Simulation summary

CN (space group Pnnm), +0.5% uniaxial strain along [010] by HSE06 (remark: without LO-TO splitting) -> ω_max(Γ) 1399 1/cm [measured: unstrained CN (Pbca): highest zone-centre phonon 2340 cm⁻¹ (20 K, Raman spectroscopy)]
ordered In₀.₂₅Al₀.₇₅P (space group P3m1) by GFN1-xTB (tight binding) (remark: without LO-TO splitting) -> ω_max(Γ) 402 1/cm
TeCl₃ (space group Cm), at 4 GPa by HSE06+D3 (remark: without LO-TO splitting) -> ω_max(Γ) 344 1/cm
AuGeAs₂ (space group C2/m), +1.5% biaxial strain in the (010) plane, other dimensions held by HSE06 (remark: without LO-TO splitting) -> ω_max(Γ) 263 1/cm